{"formula": "NbTaK₂Se₆", "sg": "Fm3̄m", "case": "under an applied pressure of 4 GPa", "xc": "DFT (PBEsol)", "calculated bandgap energy [eV]": 0.00}
{"formula": "Mg₅S₃Se₂", "sg": "R3m", "xc": "DFT (r2SCAN)", "enthalpy of formation [eV/atom]": -1.57}
{"formula": "arsenopyrite-type CoSb₂", "xc": "DFT (PBE)", "shortest interatomic distance involving Co [Å]": 2.514}
{"formula": "Zr₂CN", "sg": "C2/m", "case": "uniaxial strain ε = -0.8% along [010]", "xc": "DFT (LDA)", "lattice constant a [Å]": 12.22, "cell length b [Å]": 3.181, "length of lattice vector c [Å]": 7.782, "crystal density [g/cm³]": 7.192, "mean nearest-neighbour distance [Å]": 2.264, "shortest center-to-vertex distance in the C coordination polyhedron [Å]": 2.255}
{"formula": "ZrHfO₄", "sg": "Cmmm", "case": "uniaxial strain ε = +2% along [100]", "xc": "WC", "calculated bandgap energy [eV]": 3.53}
{"formula": "CuAgCo", "sg": "Imm2", "case": "under an applied pressure of 1.5 GPa", "xc": "DFT (PBEsol)", "largest Ag–ligand distance in the first coordination shell [Å]": 2.650, "relative volume variation [%]": -0.950}
{"formula": "SnO₂", "sg": "Fddd", "xc": "DFT (PBEsol)", "average volume per atom [Å³ per atom]": 22.9, "experimental value": "SnO2 (P42/mnm): volume = 11.97 Å³/atom (diffraction)"}
{"formula": "SnGeSSe", "sg": "Pm", "case": "biaxially strained by -1.5% in the (001) plane", "xc": "r2SCAN+rVV10", "average volume per atom [Å³ per atom]": 23.8}
{"formula": "AlGa₆InN₈", "sg": "Pm", "case": "biaxially strained by +0.5% in the (010) plane", "xc": "DFT (PBEsol)", "calculated bandgap energy [eV]": 1.38}
{"formula": "Y₂GaBN₄", "sg": "Cm", "xc": "DFT (PBE)", "average volume per atom [Å³ per atom]": 16.4}
{"formula": "Pt₂Fe₃", "sg": "P4/mmm", "xc": "SevenNet-l3i5 (machine-learned potential)", "enthalpy of formation [eV/atom]": -0.22}
{"formula": "ZB GaAs", "xc": "DFT (r2SCAN)", "remark": "without LO-TO splitting", "highest Γ-point phonon frequency [cm^-1]": 265, "experimental value": "highest zone-centre phonon = 267.5 cm⁻¹ (zone-centre TO phonon)"}